| crystal | symmetry | system | method | remark | result | experiment |
|---|---|---|---|---|---|---|
| stibnite diantimony trisulfide | - | vanadium on the Sb site (3-fold site), dopant: V, 12.5% | HSE | - | computed largest eigenvalue gap in the neighborhood of the Fermi level 1.454 eV; computed energy separation between the highest filled and lowest empty states 1.454 eV; total spin magnetic moment of the cell 2 Bohr magnetons; largest atomic spin magnetic moment 1.890 Bohr magnetons | undoped Sb2S3 (antimonite, Pnma): band gap = 1.7 eV |
| RbAuC2 | P4/mmm | - | HSE | - | computed largest eigenvalue gap in the neighborhood of the Fermi level 3.010 eV; computed energy separation between the highest filled and lowest empty states 3.010 eV | - |
| CsVS2O8 | P-3 | neutral O vacancy (4-fold site), 36-atom cell | HISS | doubtful | computed largest eigenvalue gap in the neighborhood of the Fermi level 4.563 eV | - |
| rhombohedral tetracesium lead hexabromide | - | In on the Pb site (In_Pb), site fraction 1/4 | DD-RSH-CAM | doubtful | computed largest eigenvalue gap in the neighborhood of the Fermi level 2.433 eV | undoped Cs4PbBr6 (R-3c): optical gap = 3.6 eV (powder, 295 K, diffuse reflectance) |
| barium magnesium tantalum oxide (Ba3MgTa2O9) | P-3m1 | - | HSE | - | computed largest eigenvalue gap in the neighborhood of the Fermi level 4.885 eV; computed energy separation between the highest filled and lowest empty states 4.885 eV | - |
| NbOBr2 | - | In substituting for Nb in a sheet, 1 in 8 | r²SCAN | doubtful | computed largest eigenvalue gap in the neighborhood of the Fermi level 0.685 eV | - |
| Ca2CrNbO6 | P21/c | - | GGA-PBEsol | not the ground state | computed largest eigenvalue gap in the neighborhood of the Fermi level 0.714 eV; computed energy separation between the highest filled and lowest empty states 0.714 eV | - |
| germanium disulphide (GeS2) | P42/nmc | - | mBEEF | - | computed largest eigenvalue gap in the neighborhood of the Fermi level 1.735 eV; computed energy separation between the highest filled and lowest empty states 1.735 eV | GeS2 (amorphous, glass): optical gap = 3.2 eV (approximate) |
| Mg2GeO4 | Fd-3m | Sr substituting for Mg, 1 in 8 | PBE0 | - | computed largest eigenvalue gap in the neighborhood of the Fermi level 5.285 eV; computed energy separation between the highest filled and lowest empty states 5.285 eV | Mg2GeO4 (spinel, Fd-3m): optical gap = 5.1 eV (film, spectroscopic ellipsometry) |
| Ca2BiTaO6 | R-3 | Zr on the Bi site (Zr_Bi), site fraction 1/4 | AM05 | - | computed largest eigenvalue gap in the neighborhood of the Fermi level 2.296 eV; computed energy separation between the highest filled and lowest empty states 0.000 eV | - |
| Ba4B2N4O | Cmce | Al on the B site (Al_B), site fraction 1/8 | DD-RSH-CAM | - | computed largest eigenvalue gap in the neighborhood of the Fermi level 4.120 eV; computed energy separation between the highest filled and lowest empty states 4.120 eV | - |
| indium orthovanadate-I | - | Tl on the In site (Tl_In) (site 1 of 2), site fraction 1/4 | r2SCAN+rVV10 | - | computed largest eigenvalue gap in the neighborhood of the Fermi level 3.019 eV; computed energy separation between the highest filled and lowest empty states 3.019 eV | - |
| zirconium(III) iodide (ZrI3) | P63/mcm | Te on the I site (Te_I), dopant: Te, 16.7% | HSE06+D3(BJ) | - | computed largest eigenvalue gap in the neighborhood of the Fermi level 0.305 eV; computed energy separation between the highest filled and lowest empty states 0.000 eV | - |
| MgS | P42/mnm | Te substituting for S, 1 in 16 | LMBJ | - | computed largest eigenvalue gap in the neighborhood of the Fermi level 4.385 eV; computed energy separation between the highest filled and lowest empty states 4.385 eV | - |
| In2GaAl4P7 | Imm2 | - | GW (G₀W₀@r2SCAN) | - | computed largest eigenvalue gap in the neighborhood of the Fermi level 2.042 eV; computed energy separation between the highest filled and lowest empty states 2.042 eV | - |
| cubic scandium sesquioxide | - | Sr on the Sc site (Sr_Sc) (site 1 of 2), site fraction 1/16 | DFT-LDA | - | computed largest eigenvalue gap in the neighborhood of the Fermi level 3.622 eV; computed energy separation between the highest filled and lowest empty states 0.000 eV | undoped Sc2O3 (cubic, Ia-3): band gap = 6.0 eV |
| Li5NBr2 | Immm | - | DSH | - | computed largest eigenvalue gap in the neighborhood of the Fermi level 4.656 eV; computed energy separation between the highest filled and lowest empty states 4.656 eV | - |
| AuCoO2 | P63/mmc | Zn on the Co site (Zn_Co), site fraction 1/8 | RS-DDH | doubtful | computed largest eigenvalue gap in the neighborhood of the Fermi level 0.685 eV; total spin magnetic moment of the cell 0.000 Bohr magnetons; largest atomic spin magnetic moment 0.000 Bohr magnetons | - |
| γ-H2CdO2 | - | Zn on the Cd site (Zn_Cd), site fraction 1/6 | HSE | - | computed largest eigenvalue gap in the neighborhood of the Fermi level 3.530 eV; computed energy separation between the highest filled and lowest empty states 3.530 eV | H2CdO2 (P-3m1): band gap = 4.45 eV (nanostructure, 40 nm, optical absorption) |
| normal spinel magnesium aluminium oxide | - | - | LC-ωPBE | - | computed largest eigenvalue gap in the neighborhood of the Fermi level 12.88 eV; computed energy separation between the highest filled and lowest empty states 12.88 eV | - |
| SrBi2O4 | C2/m | Zr substituting for Bi (site 2 of 2), 1 in 8 | rVV10 | - | computed largest eigenvalue gap in the neighborhood of the Fermi level 1.596 eV; computed energy separation between the highest filled and lowest empty states 0.287 eV | - |
| rutile tin(IV) oxide | - | As on the O site (As_O), dopant: As, 6.25% | DD-r2SCANH | doubtful | computed largest eigenvalue gap in the neighborhood of the Fermi level 2.041 eV | undoped SnO2 (P42/mnm): band gap = 3.6 eV (300 K, optical) |
| 6H-zinc monosulfide | - | Se on the Zn site (Se_Zn) (site 2 of 3), site fraction 1/18 | HSE | - | computed largest eigenvalue gap in the neighborhood of the Fermi level 2.230 eV; computed energy separation between the highest filled and lowest empty states 2.230 eV | undoped ZnS (6H, P63mc): band gap = 3.84 eV |
| GaAlNP | Pmc21 | O on the N site (O_N), site fraction 1/8 | WC | - | computed largest eigenvalue gap in the neighborhood of the Fermi level 0.220 eV; computed energy separation between the highest filled and lowest empty states 0.000 eV | - |